Simulation summary

We ran mBJ on Cu2ZnSiSe4 [Pmn21] and found that its strong optical absorption onset E_onset at 10 μm⁻¹ is 2.657 eV, its spectral reflectance at 589 nm is 25.17 %, its refractive index n (λ = 589 nm) is 3.001, its Im(ñ) at 589 nm is 0.182, its refractive index n (λ = 193 nm) is 2.397 and its Im(ñ) at 193 nm is 1.833.
When C₆Cu₃LiNa₂ [R32, rhombohedral] is calculated with DFT-HSE06, the strong optical absorption onset E_onset at 10 μm⁻¹ is 3.429 eV, the spectral reflectance at 589 nm is 9.666 %, the refractive index n (λ = 589 nm) is 1.902, the Im(ñ) at 589 nm is 0.000, the refractive index n (λ = 193 nm) is 1.408 and the Im(ñ) at 193 nm is 0.884.
We ran DFT-HSE06 on CuCNO [P63mc] and found that its strong optical absorption onset E_onset at 10 μm⁻¹ is 4.884 eV, its spectral reflectance at 589 nm is 10.10 %, its refractive index n (λ = 589 nm) is 1.932, its Im(ñ) at 589 nm is 0.000, its refractive index n (λ = 193 nm) is 1.712 and its Im(ñ) at 193 nm is 0.951.
We ran evGW0@r²SCAN on LaAlSe2 [Cm] and found that its strong optical absorption onset E_onset at 10 μm⁻¹ is 2.625 eV, its spectral reflectance at 589 nm is 30.75 %, its refractive index n (λ = 589 nm) is 3.489, its Im(ñ) at 589 nm is 0.025, its refractive index n (λ = 193 nm) is 2.651 and its Im(ñ) at 193 nm is 2.050.
We ran mBJ on As₂Ba₃S₈ [P3̄m1, trigonal] ((0001) plane strained biaxially by +1.5%) and found that its strong optical absorption onset E_onset at 10 μm⁻¹ is 3.708 eV, its spectral reflectance at 589 nm is 15.54 %, its refractive index n (λ = 589 nm) is 2.301, its Im(ñ) at 589 nm is 0.000, its refractive index n (λ = 193 nm) is 2.536 and its Im(ñ) at 193 nm is 1.644.
We ran DFT-PBEsol on Li₂MoNaO₄ [P4̄2c, tetragonal] and found that its strong optical absorption onset E_onset at 10 μm⁻¹ is 4.436 eV, its spectral reflectance at 589 nm is 10.16 %, its refractive index n (λ = 589 nm) is 1.924, its Im(ñ) at 589 nm is 0.131, its refractive index n (λ = 193 nm) is 2.185 and its Im(ñ) at 193 nm is 0.854.
We ran N12-SX on O₆Si₂SnZn [R3, rhombohedral] and found that its strong optical absorption onset E_onset at 10 μm⁻¹ is 4.119 eV, its spectral reflectance at 589 nm is 9.597 %, its refractive index n (λ = 589 nm) is 1.898, its Im(ñ) at 589 nm is 0.000, its refractive index n (λ = 193 nm) is 1.947 and its Im(ñ) at 193 nm is 0.841.
When S₂SeZn₃ [P6₃mc, hexagonal] (under 2 GPa pressure) is calculated with evGW@r²SCAN, the strong optical absorption onset E_onset at 10 μm⁻¹ is 4.974 eV, the spectral reflectance at 589 nm is 15.98 %, the refractive index n (λ = 589 nm) is 2.332, the Im(ñ) at 589 nm is 0.000, the refractive index n (λ = 193 nm) is 3.317 and the Im(ñ) at 193 nm is 1.345.
When AlGa₂N₂P [Imm2, orthorhombic] ((010) plane strained biaxially by +0.5%) is calculated with DFT-PBEsol, the strong optical absorption onset E_onset at 10 μm⁻¹ is 2.890 eV, the spectral reflectance at 589 nm is 26.08 %, the refractive index n (λ = 589 nm) is 3.075, the Im(ñ) at 589 nm is 0.182, the refractive index n (λ = 193 nm) is 2.445 and the Im(ñ) at 193 nm is 2.233.
We ran SG4 on Se₂Sr₂Te [I4/mmm, tetragonal] and found that its strong optical absorption onset E_onset at 10 μm⁻¹ is 1.879 eV, its spectral reflectance at 589 nm is 32.92 %, its refractive index n (λ = 589 nm) is 3.583, its Im(ñ) at 589 nm is 0.600, its refractive index n (λ = 193 nm) is 1.599 and its Im(ñ) at 193 nm is 1.771.
We ran r²SCAN+D3(BJ) on HIrS₂ [Pmn2₁, orthorhombic] and found that its strong optical absorption onset E_onset at 10 μm⁻¹ is 1.408 eV, its refractive index n (λ = 193 nm) is 2.305 and its Im(ñ) at 193 nm is 1.391.
When AsInSeZn [R3m, rhombohedral] ((0001) plane strained biaxially by +4.5%) is calculated with DFT-r2SCAN, the strong optical absorption onset E_onset at 10 μm⁻¹ is 1.897 eV, the spectral reflectance at 589 nm is 30.00 %, the refractive index n (λ = 589 nm) is 3.325, the Im(ñ) at 589 nm is 0.542, the refractive index n (λ = 193 nm) is 1.685 and the Im(ñ) at 193 nm is 2.086.
We ran evGW@r²SCAN on Ge₂In₂O₅ [P3̄m1, trigonal] and found that its strong optical absorption onset E_onset at 10 μm⁻¹ is 2.075 eV, its spectral reflectance at 589 nm is 29.65 %, its refractive index n (λ = 589 nm) is 3.290, its Im(ñ) at 589 nm is 0.550, its refractive index n (λ = 193 nm) is 1.638 and its Im(ñ) at 193 nm is 2.069.
We ran GAM on Ba₂IKO₆ [R3̄, rhombohedral] and found that its strong optical absorption onset E_onset at 10 μm⁻¹ is 4.192 eV, its spectral reflectance at 589 nm is 10.76 %, its refractive index n (λ = 589 nm) is 1.976, its Im(ñ) at 589 nm is 0.000, its refractive index n (λ = 193 nm) is 2.460 and its Im(ñ) at 193 nm is 0.566.
In experiments on unstrained Cu2GeS4Zn (I-4), the refractive index is 2.65 (at 886 nm, variable-angle spectroscopic ellipsometry). We ran BLYP on stannite-type Cu₂GeS₄Zn (ε_[001] = +3%, uniaxial) and found that its strong optical absorption onset E_onset at 10 μm⁻¹ is 1.761 eV, its spectral reflectance at 589 nm is 27.50 %, its refractive index n (λ = 589 nm) is 3.016, its Im(ñ) at 589 nm is 0.716, its refractive index n (λ = 193 nm) is 2.636 and its Im(ñ) at 193 nm is 1.777.
We ran HSE06+D3(BJ) on CSe₂ [Cmce, orthorhombic] and found that its strong optical absorption onset E_onset at 10 μm⁻¹ is 3.134 eV, its spectral reflectance at 589 nm is 18.73 %, its refractive index n (λ = 589 nm) is 2.526, its Im(ñ) at 589 nm is 0.000, its refractive index n (λ = 193 nm) is 1.598 and its Im(ñ) at 193 nm is 0.251.
We ran mBEEF on Sr3MoO6 [C2/m] (at 5 GPa) and found that its strong optical absorption onset E_onset at 10 μm⁻¹ is 3.361 eV, its spectral reflectance at 589 nm is 15.36 %, its refractive index n (λ = 589 nm) is 2.289, its Im(ñ) at 589 nm is 0.000, its refractive index n (λ = 193 nm) is 1.806 and its Im(ñ) at 193 nm is 0.054.
We ran DFT (LDA) on Ca₂Se₄Sn [Cmmm, orthorhombic] and found that its strong optical absorption onset E_onset at 10 μm⁻¹ is 1.916 eV, its spectral reflectance at 589 nm is 24.76 %, its refractive index n (λ = 589 nm) is 2.881, its Im(ñ) at 589 nm is 0.505, its refractive index n (λ = 193 nm) is 1.471 and its Im(ñ) at 193 nm is 2.299.
We ran DFT-r2SCAN on ordered Mg₀.₇₅Hg₀.₂₅Se₀.₅Te₀.₅ [Amm2, orthorhombic] and found that its strong optical absorption onset E_onset at 10 μm⁻¹ is 2.431 eV, its spectral reflectance at 589 nm is 22.15 %, its refractive index n (λ = 589 nm) is 2.754, its Im(ñ) at 589 nm is 0.241, its refractive index n (λ = 193 nm) is 2.121 and its Im(ñ) at 193 nm is 1.825.
When Ag₃CuS₂ [I4₁/a, tetragonal] is calculated with DFT-r2SCAN, the strong optical absorption onset E_onset at 10 μm⁻¹ is 2.082 eV, the spectral reflectance at 589 nm is 34.57 %, the refractive index n (λ = 589 nm) is 3.780, the refractive index n (λ = 193 nm) is 1.744 and the Im(ñ) at 193 nm is 1.702.
We ran DFT-PBEsol on CaCl₆CsSb [P312, trigonal] ((0001) plane strained biaxially by +0.5%) and found that its strong optical absorption onset E_onset at 10 μm⁻¹ is 3.562 eV, its spectral reflectance at 589 nm is 11.08 %, its refractive index n (λ = 589 nm) is 1.998, its Im(ñ) at 589 nm is 0.000, its refractive index n (λ = 193 nm) is 1.008 and its Im(ñ) at 193 nm is 0.217.
When ordered Ti₀.₅Zr₀.₅O₂ [C2/m, monoclinic] (ε_[001] = +3%, uniaxial) is calculated with DFT-HSE06 (remark: doubtful: the result may have an error that comes from the set-up or the analysis), the strong optical absorption onset E_onset at 10 μm⁻¹ is 5.013 eV.
When Mg2Ge3ZnO6 [Pm] is calculated with DFT-HSE06, the strong optical absorption onset E_onset at 10 μm⁻¹ is 2.804 eV, the spectral reflectance at 589 nm is 16.01 %, the refractive index n (λ = 589 nm) is 2.334, the Im(ñ) at 589 nm is 0.000, the refractive index n (λ = 193 nm) is 2.336 and the Im(ñ) at 193 nm is 0.909.
We ran r²SCAN+rVV10 on ordered Cd₀.₅Hg₀.₅Se₀.₇₅S₀.₂₅ [Pm, monoclinic] and found that its strong optical absorption onset E_onset at 10 μm⁻¹ is 1.861 eV, its spectral reflectance at 589 nm is 25.64 %, its refractive index n (λ = 589 nm) is 2.898, its Im(ñ) at 589 nm is 0.628, its refractive index n (λ = 193 nm) is 1.783 and its Im(ñ) at 193 nm is 1.473.
When O₈PbSn₃ [Pm, monoclinic] ((001) plane strained biaxially by +2%) is calculated with DFT-r2SCAN, the strong optical absorption onset E_onset at 10 μm⁻¹ is 2.523 eV, the spectral reflectance at 589 nm is 18.40 %, the refractive index n (λ = 589 nm) is 2.461, the refractive index n (λ = 193 nm) is 1.953 and the Im(ñ) at 193 nm is 0.691.
We ran evGW@r²SCAN on Pb₃SeTe₂ [I4/mmm, tetragonal] and found that its strong optical absorption onset E_onset at 10 μm⁻¹ is 1.555 eV, its spectral reflectance at 589 nm is 60.11 %, its refractive index n (λ = 589 nm) is 6.561, its Im(ñ) at 589 nm is 2.935, its refractive index n (λ = 193 nm) is 1.249 and its Im(ñ) at 193 nm is 1.186.
We ran DFT-HSE06 on LiNaRaSe₄Sn [I4̄, tetragonal] and found that its strong optical absorption onset E_onset at 10 μm⁻¹ is 3.556 eV, its spectral reflectance at 589 nm is 16.40 %, its refractive index n (λ = 589 nm) is 2.361, its Im(ñ) at 589 nm is 0.000, its refractive index n (λ = 193 nm) is 2.290 and its Im(ñ) at 193 nm is 1.639.
We ran mTASK on BiRhSe [P2₁3, cubic] (under 6 GPa pressure) and found that its strong optical absorption onset E_onset at 10 μm⁻¹ is 1.316 eV, its spectral reflectance at 589 nm is 50.92 %, its refractive index n (λ = 589 nm) is 4.669, its Im(ñ) at 589 nm is 2.433, its refractive index n (λ = 193 nm) is 1.220 and its Im(ñ) at 193 nm is 2.114.
When AgGaOS [P2₁/c, monoclinic] is calculated with evGW0@r²SCAN, the strong optical absorption onset E_onset at 10 μm⁻¹ is 3.792 eV, the spectral reflectance at 589 nm is 17.54 %, the refractive index n (λ = 589 nm) is 2.442, the Im(ñ) at 589 nm is 0.002, the refractive index n (λ = 193 nm) is 2.587 and the Im(ñ) at 193 nm is 1.520.
When unstrained CaO3Zr (orthorhombic perovskite, Pnma) is measured, the refractive index is 2.05 (at 589 nm, least principal value). When CaO₃Zr [Amm2, orthorhombic] (constrained to the PbZrO₃ lattice) is calculated with TASK, the strong optical absorption onset E_onset at 10 μm⁻¹ is 5.931 eV, the spectral reflectance at 589 nm is 9.526 %, the refractive index n (λ = 589 nm) is 1.893, the Im(ñ) at 589 nm is 0.000, the refractive index n (λ = 193 nm) is 2.697 and the Im(ñ) at 193 nm is 0.443.
When MgSe₂Sn [Pmmn, orthorhombic] is calculated with rev-vdW-DF2 (remark: doubtful), the strong optical absorption onset E_onset at 10 μm⁻¹ is 1.158 eV and the Im(ñ) at 589 nm is 2.632.
We ran TASK on MgO₄Sr [C2, monoclinic] ((100) plane strained biaxially by +1%) and found that its strong optical absorption onset E_onset at 10 μm⁻¹ is 5.068 eV, its spectral reflectance at 589 nm is 6.214 %, its refractive index n (λ = 589 nm) is 1.664, its Im(ñ) at 589 nm is 0.000, its refractive index n (λ = 193 nm) is 1.653 and its Im(ñ) at 193 nm is 0.119.